Calculated properties

Compound; Symmetry; Case; Method; Remark; Top optical phonon [cm-1]; lab value
SrMnTeO6; P312, #149; -; HSE06; without LO-TO splitting; 722; -
Cl; Cmce, #64; 3 GPa; HSE06+D3; without LO-TO splitting; 551; Cl (Cmce) at ambient pressure: highest zone-centre phonon 540 cm⁻¹ (15 K, Raman spectroscopy)
HgZn3Se4; P-4m2, #115; -; r²SCAN; without LO-TO splitting; 228; -
ScBi2O4Cl; P4/mmm, #123; -; SevenNet-l3i5 (machine-learned potential); without LO-TO splitting; 541; -
AlNi2Cu5; C2/m; -; MACE-MPA-0 (machine-learned potential); without LO-TO splitting; 294; -
Cd2ScPd3; P4/mmm; -; PET-OMat-S (machine-learned potential); without LO-TO splitting; 239; -
Sc2CuIn3; P3m1, #156; -; PBEsol; without LO-TO splitting; 223; -
ScPdLiAl; I-4m2, #119; -; BEEF-vdW; without LO-TO splitting; 442; -
LaAuZnSb2; P3m1, #156; -; PET-OMat-S (machine-learned potential); without LO-TO splitting; 167; -
CrAu8; I4/mmm; -; MACE-MPA-0 (machine-learned potential); without LO-TO splitting; 163; -
CrSi2; P4/mmm, #123; -; r²SCAN; "not the ground state; without LO-TO splitting"; 498; CrSi2 (P6422): highest zone-centre phonon 456 cm⁻¹ (single crystal, 295 K, circularly polarised Raman)
Cs2TiClBr5; I4mm, #107; -; PET-OMat-S (machine-learned potential); without LO-TO splitting; 305; -
Ba2In; P-62m, #189; -; HSE06; without LO-TO splitting; 99; -
ZrV5Cr2; I4/mmm; -; SevenNet-l3i5 (machine-learned potential); without LO-TO splitting; 261; -
FePd4Ni4; C2/m, #12; -; SevenNet-l3i5 (machine-learned potential); without LO-TO splitting; 245; -
Sc10Sb3P5Te2; Amm2, #38; -; MACE-MPA-0 (machine-learned potential); without LO-TO splitting; 334; -
CrAu2; Pnma; -; MACE-MPA-0 (machine-learned potential); "not the ground state; without LO-TO splitting"; 203; -
TaMo2; P6_3/mmc, #194; -; PBEsol; without LO-TO splitting; 350; -
V3Mn4Ga; Pmmm; -; rVV10; "doubtful; without LO-TO splitting"; 334; -
C6H3I3; P212121; at 6 GPa; HSE06+D3; without LO-TO splitting; 3224; -
RuPd3Pt2Si3; Amm2, #38; -; HSE06; without LO-TO splitting; 392; -
HfMnPt2; P4/mmm, #123; -; PBEsol; without LO-TO splitting; 223; -
LaFe2C2; I4/mmm, #139; -; r²SCAN; without LO-TO splitting; 598; -
Cu2CaSiTe4; I-42m, #121; -; LDA; without LO-TO splitting; 362; -